Calculations on K₃HSe₂O₈ in C2/m with DFT-PBEsol yield a CBM effective mass of 0.59 m₀.
Calculations on GaO in Imm2 with HSEsol yield a computed VBM–CBM gap of 2.7 eV.
With DFT-PBEsol, we obtain for HfTiAg₂ in P4mm an enthalpy of formation of -0.1 eV atom⁻¹.
With r2SCAN+rVV10, we obtain for the (100) surface of CrRu₃ in Imm2 (8.0 Å thin film) (remark: doubtful: it includes the strain energy of another functional's geometry) a surface energy γ of 3.6 J/m^2.
With DFT (LDA), we obtain for the point defect Sb(Sn) (next to 6 S) in Sn₂S₃Se in P3m1 (sublattice concentration 1/8) (remark: doubtful: it includes the strain energy of another functional's geometry) a ΔE_sub of 0.9 eV.
Calculations on the point defect C(S) in orthorhombic SiS₂ (sublattice concentration 1/24) with rVV10 yield a ΔE_sub of 4.9 eV.
Calculations on Zn₅Cd₃Te₈ in P1 with SOGGA (remark: doubtful: it includes the strain energy of another functional's geometry) yield a mixing enthalpy with respect to I4/m ZnTe and I4/m CdTe of 9.135 meV/atom.
With MEAM (force field), we obtain for eta-TiNi3 in P63/mmc a mean atomic volume of 12 Å^3/atom. As measured, it has a volume of 11.67 Å³/atom (diffraction).
With AM05, we obtain for Ba₅Mg in P4/mmm a DOS within ~0.2 eV of E_F of 1.190 states/eV per atom.
Calculations on a neutral Zn-on-Br antisite in a sheet of ZnBr2 (36-atom cell) with DFT-PBEsol (remark: doubtful) yield an ionisation energy of 4.9 eV.
With DFT-PBEsol, we obtain for the point defect Mo(W)⁰ (next to 6 Nb and 2 W) in Nb₃W₃Mo₂ in R3̄m (simulation box of 32 atoms) a DOS within ~0.4 eV of E_F of 0.537 states/eV per atom.
Calculations on the (112̄0) surface of Ca₅Mg in P6̄m2 (7.6 Å thin film) with DFT (r2SCAN) yield a work function Φ of 2.7 eV.
Calculations on MgLi₂SiS₄ in I4̄2m with hybrid DFT (HSE06) yield a mean atomic volume of 20 Å^3/atom.
Calculations on the (101) surface of Mg₅Pt₃ in I4/mcm (7.0 Å thin film) with N12 (remark: doubtful: it includes the strain energy of another functional's geometry) yield a surface energy γ of 1.2 J/m^2.
Calculations on M-type GdTaO₄ with hybrid DFT (HSE06) yield a net magnetization of 1.2 μB per atom. In experiments on it, the saturation moment per atom is 1.147 μB (powder, saturating magnetisation at 2 K and 9 T).
With SCAN0, we obtain for a neutral P vacancy (site 7 of 7) in In5GaAlP7 in R3m (42-atom cell) a largest local spin magnetic moment μ_spin of 0.140 μ_B.
With PBEsol+SOC, we obtain for RbEuS₂ in R3̄m a computed VBM–CBM gap of 0.0 eV.
Calculations on Mg₄TiPt₅ in P4/mmm with r2SCAN+SOC (remark: doubtful: it includes the strain energy of another functional's geometry) yield an enthalpy of formation of -0.9 eV atom⁻¹.
Calculations on the point defect Ga(Cu)⁰ in PdCuGaO₄ in Imma (28-atom supercell, referenced to the pure elements) with DFT (LDA) (remark: doubtful: it includes the strain energy of another functional's geometry) yield an energy of formation of -1.9 eV.
Calculations on the point defect Zn(Hg) in Cu₂HgSiS₄ in Pmn2₁ (sublattice concentration 1/4) with MS0 (remark: doubtful: it includes the strain energy of another functional's geometry) yield a ΔE_sub of -1.2 eV.
With DFT (r2SCAN), we obtain for TiMo3 in P21/m a lattice constant a of 5.276 Å, a cell parameter along the b axis of 4.443 Å, a lattice constant c of 5.419 Å, a volumetric mass density of 8.897 g cm⁻³, a mean nearest-neighbor separation of 2.687 Å and a lattice parameter β (conventional cell) of 99.42 °.
Calculations on BaSr₂Pd₂ in Cmc2₁ with vdW-DF3-opt2 yield a DOS within ~0.2 eV of E_F of 0.492 states/eV per atom.
With rev-vdW-DF2, we obtain for Al substituting for N in CN in Pnnm (1 in 16) (remark: doubtful: it includes the strain energy of another functional's geometry) a ΔE_sub of 4.0 eV.
Calculations on WGe₂ in Cmcm with PET-OMAD-S (machine-learned potential) yield a mean atomic volume of 15 Å^3/atom.